Computed values

PBEsol gives AsLiMn (space group P4/nmm) ((001) plane strained biaxially by -0.5%) a volume of 16.7 Å³ per atom. As measured, unstrained AsLiMn (P4/nmm) has a volume of 18.72 Å³/atom (diffraction).
SevenNet-l3i5 (machine-learned potential) gives AuCl₂Li (space group Amm2) (remark: doubtful: it relaxed to a cell whose proportions differ from the given one's by over 8%) a volume of 24.6 Å³ per atom.
PBEsol gives wurtzite gallium(III) arsenide (space group P6₃mc) a volume of 22.6 Å³ per atom. As measured, GaAs (F-43m) has a volume of 22.59 Å³/atom (diffraction).
PET-MAD-S 1.6 (machine-learned potential) predicts that Bi2Se (space group P-3m1) (+1% biaxial strain in the (10-10) plane) has a volume of 32.1 Å³ per atom.
PET-MAD-S 1.6+D3(BJ) (machine-learned potential) predicts that Ca2ZrSnO6 (space group P4/mmm) (at 2.5 GPa) has a volume of 13.1 Å³ per atom.
SevenNet-0 (machine-learned potential) predicts that O₆Pb₂ScTa (space group Pmm2) has a volume of 14.2 Å³ per atom.
PBEsol predicts that S₄SnW (space group Imma) ((001) plane strained biaxially by -3%) has a volume of 21.5 Å³ per atom.
revTPSS gives awaruite (FeNi₃) a volume of 10.6 Å³ per atom. When FeNi3 (Pm-3m) is measured, the volume is 11.14 Å³/atom (diffraction).
PBE predicts that H2PbFe2As2O10 (space group C2/m) (spins alternating (110) planes) has a volume of 12.0 Å³ per atom. When H2PbFe2As2O10 (C2/m) is measured, the volume is 11.50 Å³/atom (diffraction).
PBEsol gives PbSZr (space group P4/nmm) (at 1 GPa) a volume of 21.2 Å³ per atom.
r2SCAN+rVV10 gives GeO₂Sn (space group P4/nmm) ((001) plane strained biaxially by +0.8%) a volume of 15.6 Å³ per atom.
LDA gives As₃Ga₂In₄P₃ (space group Cm) ((001) plane strained biaxially by -1.5%) a volume of 23.8 Å³ per atom.
PBEsol gives CaCdPb (space group P-62m) a volume of 27.0 Å³ per atom.
PBEsol predicts that zinc germanium dinitride (space group R3m) has a volume of 11.5 Å³ per atom. Experiment gives ZnGeN2 (Pna21) a volume of 11.40 Å³/atom (diffraction).
PBE+U predicts that Ge₂MnO₈Sr₂ (space group P4bm) has a volume of 15.1 Å³ per atom.
PBEsol predicts that CdO₆Sn₂Zn (space group R3) has a volume of 12.2 Å³ per atom.